First-principles data

MgPd5 (Cmmm), at 4.5 GPa | EAM (force field) | volume: 15.2 Å^3/atom
potassium lanthanum sulfide (KLaS2) (P6_3/mmc) | LDA | formation energy from the elements: -2.01 eV per atom
Ag2GaAlSe4 (I-42m) | optPBE-vdW | lowest optical phonon frequency at Γ (imaginary shown as negative): 33.64 cm-1
Mg2BiSbO6 (R-3) | PBEsol | volume: 12.7 Å^3/atom
CdGaAlSSe3 (P1) | TM | formation energy from the elements: -0.72 eV per atom
MgSi5 (P-6m2) | PBEsol | incompressibility: 80 GPa
SrZn2O3 (Immm), (001)-plane biaxial strain: -4.5% | vdW-DF2 | total energy per atom referenced to zero strain: 34.94 meV/atom | average in-plane normal stress (+ tensile, − compressive): -9.310 GPa
CsSr2F5 (I4/mmm) | WC (remark: doubtful) | harmonic mean of the directional hole effective masses: 3.443 mₑ
RbKPb2Sb2 (P4mm) | HSE06 | computed band gap: 0.00 eV
Al2BAs3 (Imm2) | HSE06 | computed lowest direct bandgap: 1.781 eV
Cs2VI3F (Immm), +1% uniaxial strain along [010] | HSE06 | lattice parameter a: 4.295 Å | b lattice parameter: 6.230 Å | cell length c: 19.78 Å | theoretical density: 4.495 g/cm^3 | avg. NN distance rNN: 2.952 Å | d_min(V–first shell): 2.147 Å
B3 beryllium selenide, (001) biaxial strain, ε∥ = +1%, ε⊥ = 0 | PBEsol | orientationally averaged electronic relative permittivity εr,∞: 6.097 | long-wavelength index of refraction (isotropic average): 2.469 | linear birefringence (e-ray index minus o-ray index): -0.009 [measured: unstrained BeSe (F-43m): electronic permittivity = 6.1]